DFT results

HSE06 + spin-orbit coupling run on C2H5LiS [P21/c], electrons finished: S (900 K, doping 1e+18 cm⁻³) = -630 μV K⁻¹, S (900 K, doping 1e+19 cm⁻³) = -432 μV K⁻¹, S (900 K, doping 1e+20 cm⁻³) = -240 μV K⁻¹, S (900 K, doping 1e+21 cm⁻³) = -82 μV K⁻¹
r2SCAN + spin-orbit coupling run on skutterudite ThOs4As12, hole-type charge carriers (remark: The undoped crystal's own electrons and holes change the coefficient by 10 μV/K or more up to 10¹⁸ per cm³ at 600 K and up to 10¹⁹ at 900 K, and the second set's often at heavier doping and lower temperature too. Those values hang on the gap, and on giving electrons and holes the same relaxation time. r2SCAN usually makes a gap too narrow. HSE06 gives these bands a gap of 0.65 eV) finished: maximum S²σ/τ at 300 K = 3.0 ×10¹⁰ W/(m K² s), maximum S²σ/τ at 600 K = 9.6 ×10¹⁰ W/(m K² s), maximum S²σ/τ at 900 K = 17 ×10¹⁰ W/(m K² s)
r2SCAN+rVV10 run on CuInGa4Te8 [P-42m] finished: root-mean-square displacement of Cu along one axis at 0 K = 0.053 Å, root-mean-square displacement of In along one axis at 0 K = 0.043 Å, root-mean-square displacement of Ga along one axis at 0 K = 0.046 Å, root-mean-square displacement of Te along one axis at 0 K = 0.041 Å
PBEsol+U run on GdNiO2 [C2/m] finished: strongest infrared line wavenumber = 288 1/cm, intensity of the strongest IR band = 748 km/mol, total infrared absorption intensity = 2199 km/mol, highest LO frequency of the IR-active modes = 695 1/cm
r2SCAN+U and HSE06 run on CuMnSbO6 [P4_2nm] finished: highest LO frequency of the IR-active modes = 767 1/cm
r2SCAN run on LiSr2Fe2N3 [C2/c] finished: Fe–N nearest-neighbor distance = 1.86 Å, Li–N nearest-neighbor distance = 1.98 Å, Sr–N nearest-neighbor distance = 2.57 Å
HSE06 + spin-orbit coupling run on CsAg3Se2 [C2/m], electron transport finished: S (600 K, doping 1e+18 cm⁻³) = -396 μV K⁻¹, S (600 K, doping 1e+19 cm⁻³) = -208 μV K⁻¹, S (600 K, doping 1e+20 cm⁻³) = -72 μV K⁻¹
r2SCAN + spin-orbit coupling run on K4BeAs2 [R-3m], hole-type charge carriers (remark: The undoped crystal's own electrons and holes change the coefficient by 10 μV/K or more up to 10¹⁸ per cm³ at 900 K, and the second set's often at heavier doping and lower temperature too. Those values hang on the gap, and on giving electrons and holes the same relaxation time. r2SCAN usually makes a gap too narrow. HSE06 gives these bands a gap of 1.55 eV; The holes are so heavy that they may hop rather than move in bands, which the calculation assumes) finished: S (900 K, doping 1e+18 cm⁻³) = 733 μV K⁻¹, S (900 K, doping 1e+19 cm⁻³) = 624 μV K⁻¹, S (900 K, doping 1e+20 cm⁻³) = 426 μV K⁻¹, S (900 K, doping 1e+21 cm⁻³) = 224 μV K⁻¹
r2SCAN+rVV10 run on In2Te3 [Cc] finished: volume per atom = 36.1 Å^3/atom; vs experimental value: In2Te3 (F-43m): volume = 35.18 Å³/atom (diffraction)
r2SCAN run on La3LuBeS7 [P63] (remark: without LO-TO splitting) finished: highest Γ-point phonon frequency = 474 1/cm
r2SCAN run on ZrCoGa [P-62m] finished: root-mean-square displacement of Zr along one axis at 298 K = 0.069 Å, root-mean-square displacement of Co along one axis at 298 K = 0.072 Å, root-mean-square displacement of Ga along one axis at 298 K = 0.075 Å
r2SCAN+rVV10 run on Cs2Li2ThTe4 [C2/m] finished: Th rms displacement from equilibrium along a, ⟨u_a²⟩^(1/2), at 298 K = 0.099 Å, root mean square displacement (RMSD) of Th along the crystallographic b axis at 298 K = 0.093 Å, 298 K rms displacement ⟨u_c²⟩^(1/2) of thorium atoms = 0.111 Å, Te rms displacement from equilibrium along a, ⟨u_a²⟩^(1/2), at 298 K = 0.119 Å, root mean square displacement (RMSD) of Te along the crystallographic b axis at 298 K = 0.116 Å, 298 K rms displacement ⟨u_c²⟩^(1/2) of tellurium atoms = 0.126 Å